Simulation summary

| formula | symmetry | system | functional | remark | result | measured |
|---|---|---|---|---|---|---|
| Cu<sub>3</sub>Ru<sub>3</sub>Sc<sub>2</sub>C<sub>2</sub> | P-4m2 | - | PBE | without LO-TO splitting | highest-frequency Γ mode without LO–TO splitting 663 cm-1 | - |
| rock-salt ZnO | Fm-3m | - | rigid-ion Morse (force field) | - | cell volume per atom 9.1 Å3/atom | ZnO (P63mc): volume 11.90 Å³/atom (293 K, diffraction) |
| TiSiO<sub>4</sub> | F-43m | P = 5 GPa | r2SCAN | without LO-TO splitting | highest-frequency Γ mode without LO–TO splitting 1156 cm-1 | - |
| Ru2Co | P63/mmc | - | WC | doubtful | total magnetic moment per atom 0.36 Bohr magnetons per atom | - |
| MgZnNF | P-6m2 | -3% biaxial strain in the (0001) plane | PBE | - | minimum optical phonon frequency ω<sub>min</sub> at the Γ point (imaginary modes negative) 130.7 cm-1 | - |
| zinc blende BeSe | - | -1.2% axial strain in the [111] direction | PBEsol | - | cell volume per atom 16.7 Å3/atom | - |
| ferroelectric LiTaO3 | R3c | started as R3c | revPBE | - | E<sub>form</sub> -2.54 eV atom⁻¹ | formation enthalpy -1419.2 kJ/mol (hexagonal, 298 K) |
| Nb2AsP | P1 | - | r2SCAN+rVV10 | doubtful: it includes the strain energy of another functional's geometry | total energy with respect to the Cc-ordered phase 2.071 meV atom⁻¹ | - |
| ordered BiSbSe<sub>0.5</sub>Te<sub>2.5</sub> | Cm | - | HSE06@PBE | - | calculated band-gap energy 0.33 eV | - |
| Ge3Si5 | R3m | - | PBE | - | theoretical density 3.448 g/cm3; average nearest-neighbor distance 2.390 Å; lattice constant a 3.937 Å; length of lattice vector c 38.56 Å; Ge-site bond length averaged over the 4 nearest neighbours 2.428 Å | - |
| VNaSeO<sub>4</sub> | P-3m1 | - | PBE+U | - | maximum local spin moment 2.700 Bohr magnetons | - |
| 4H-ZnSe | - | under biaxial strain of +1.2% in the (0001) plane | PBEsol | - | minimum optical phonon frequency ω<sub>min</sub> at the Γ point (imaginary modes negative) 41.98 cm-1 | - |